* GeSi2N4 (space group No. 6), neutral nitrogen vacancy (V_N) (site 1 of 8), 28-site supercell, all Δμ = 0 relative to the elemental phases: PBEsol (remark: doubtful) ΔE_f 4.29 eV
* As2Se3, freestanding sheet: PBE E_vac − E_VBM 5.19 eV
* Y2ZnSe4 (space group Fd-3m), Zr substituting for Y, 25% Zr: PBE (remark: doubtful) total spin moment m_s of the cell 0.377 μB, largest atomic spin magnetic moment 0.141 μB
* tetragonal VLaO4: MACE-MPA-0 (machine-learned potential) volume 15.6 Å3/atom; vs expt.: VLaO4 (P21/c): volume = 13.91 Å³/atom (diffraction)
* B31 NiSi, (001) surface plane, 8.3 Å thick film: PBE (remark: doubtful: it includes the strain energy of another functional's geometry) surface formation energy 1.96 J m-2
* Hf3Se2S4, freestanding sheet: HSE06 electron affinity χ 4.85 eV
* ZrSSe (space group C2/m), sheet, 2 layers: PBE+D3(BJ) electron affinity χ 5.34 eV
* BiSbSeTe2 (space group No. 160), freestanding sheet, 2-layer slab: optB88-vdW (remark: doubtful) electron affinity χ 4.38 eV
* SiO2 (space group No. 33), (100) surface plane, 5.1 Å thick film: non-SCC DFTB (tight binding) surface formation energy 0.92 J m-2; vs expt.: SiO2 (amorphous): mean surface energy = 0.26 J/m² (296 K, total surface energy (enthalpy), heat of solution)
* ordered GaSe0.5S0.5 (space group No. 160): HSE06@PBE calculated minimum direct energy gap 1.876 eV
* IrCo3 (space group No. 194), zinc atom occupying an iridium lattice site (Zn_Ir), 1/6 substitution: PBE length of lattice vector a 5.131 Å, cell length c 4.127 Å, ⟨d_NN⟩ (dopant site, 12-fold coordination) 2.567 Å, relative change in mean atomic volume -0.190 %
* PdLi2O2 (space group No. 71): SevenNet-l3i5 (machine-learned potential) formation energy per atom -1.35 eV per atom